First-principles data

a (001)-oriented Si surface (Ia-3) (13.3 Å film with H-terminated surfaces) was studied in HSE06, where its calculated minimum direct band gap equals 0.534 eV. When bulk Si (Ia-3) is measured, the band gap is 0.03 eV (far-infrared transmission).
Within GGA-PBE, a (110)-oriented cubic BAs surface (film thickness 6.8 Å) is found to have a calculated minimum direct band gap of 1.679 eV. Experiment gives bulk BAs (F-43m) a smallest direct gap of 4.12 eV (298 K, ellipsometry).
Within MS2, a (11-20)-oriented CuPt-type In0.5Ga0.5P surface (film thickness 8.1 Å) is found to have a calculated minimum direct band gap of 1.855 eV. As measured, bulk In0.5Ga0.5P (CuPt-ordered, R3m) has a band gap of 1.8 eV (298 K, spontaneously ordered sample, approximate value).
The (001) surface of KF (Fm-3m) (16.3 Å film) was studied in GGA-PBEsol, where its calculated minimum direct band gap equals 5.289 eV. Measurements on bulk KF (NaCl structure, Fm-3m) find a band gap of 11.0 eV (approximate value).
Within PBE0@PBE, the (010) surface of tantalum oxide Ta2O5 (Pmmn) (film thickness 13.1 Å) is found to have a calculated minimum direct band gap of 4.484 eV. Experiment gives bulk Ta2O5 (Amm2) a band gap of 4.0 eV (powder, diffuse reflectance).
Within vdW-DF-cx, a sheet of W2S3Se (Cm) (2 layers) is found to have a calculated minimum direct band gap of 1.412 eV.
Within GGA-PBE, a (11-20)-oriented R8 Ge surface (12.5 Å film with H-terminated surfaces) is found to have a calculated minimum direct band gap of 0.493 eV.
The (11-20) surface of ScAlN2 (P3m1) (8.3 Å film) was studied in HSE06, where its calculated minimum direct band gap equals 3.220 eV.
A 2D slab of WSeTe (R3m) (number of layers: 1) was studied in PBE0@PBE, where its calculated minimum direct band gap equals 2.741 eV.
a (11-20)-oriented Be3ZnS2Te2 surface (R3m) (film thickness 7.7 Å) was studied in vdW-DF-cx, where its calculated minimum direct band gap equals 2.563 eV.
A 2D slab of PbBrI (R3m) (number of layers: 3) was studied in rev-vdW-DF2, where its calculated minimum direct band gap equals 2.316 eV.
Within HSE06@PBE, the (11-20) surface of potassium magnesium arsenide KMgAs (P63mc) (film thickness 4.5 Å) is found to have a calculated minimum direct band gap of 1.596 eV.
A 2D slab of ordered MoS0.5Se1.5 (P21/m) (number of layers: 2) was studied in HSE06@PBE, where its calculated minimum direct band gap equals 1.795 eV.
Within GGA-PBE, a (11-20)-oriented CuPt-ordered GaAs0.5Sb0.5 surface (film thickness 4.2 Å) is found to have a calculated minimum direct band gap of 1.550 eV. Experimentally, bulk GaAs0.5Sb0.5 (alloy, F-43m) has a band gap of 0.81 eV.
A 2D slab of BiAsSe2Te (R3m) (number of layers: 2) was studied in HSE06@PBE, where its calculated minimum direct band gap equals 0.969 eV.
Within HSE06@PBE, a (110)-oriented ordered Ga0.5Al0.5As surface (Pmn21) (film thickness 3.6 Å) is found to have a calculated minimum direct band gap of 0.702 eV.
Within HSE06@PBE, a (100)-oriented Te5Se surface (C2) (film thickness 11.7 Å) is found to have a calculated minimum direct band gap of 1.143 eV.
Within HSEsol, the (001) surface of MgO (Pm-3n) (3.8 Å film) is found to have a calculated minimum direct band gap of 0.732 eV. Measurements on bulk MgO (Fm-3m) find a band gap of 7.8 eV (direct).
A (10-10) film of GaSb (about 8 Å thick) was studied in PBE0@PBE, where its calculated minimum direct band gap equals 1.897 eV.
hexagonal ZnSe was studied in GGA-PBEsol, where its calculated minimum direct band gap equals 1.299 eV. When it is measured, the band gap is 2.8 eV (wurtzite, 0 K, direct).
a (0001)-oriented ilmenite CdSnO3 surface (film thickness 20.0 Å) was studied in LDA, where its calculated minimum direct band gap equals 1.375 eV. As measured, bulk CdSnO3 (ilmenite, R-3) has a band gap of 3.07 eV.
The (001) surface of rock-salt AgCl (Fm-3m) (10.9 Å film) was studied in r²SCAN, where its calculated minimum direct band gap equals 2.683 eV. When bulk AgCl (Fm-3m) is measured, the smallest direct gap is 5.1 eV (roughly, at an unstated temperature, from the absorption edge).
Within HSEsol, a 2D slab of CdI2-type SnSe2 (number of layers: 3) is found to have a calculated minimum direct band gap of 1.506 eV. Experimentally, bulk SnSe2 (CdI2 type, P-3m1) has a smallest direct gap of 1.62 eV (single crystal, 300 K, forbidden direct transitions, optical absorption edge).
The (0001) surface of alpha-quartz SiO2 (P3221) (9.1 Å film) was studied in HSE06, where its calculated minimum direct band gap equals 5.514 eV. As measured, bulk SiO2 (P42/mnm) has an optical gap of 8.75 eV (single crystal, 290 K, optical absorption threshold).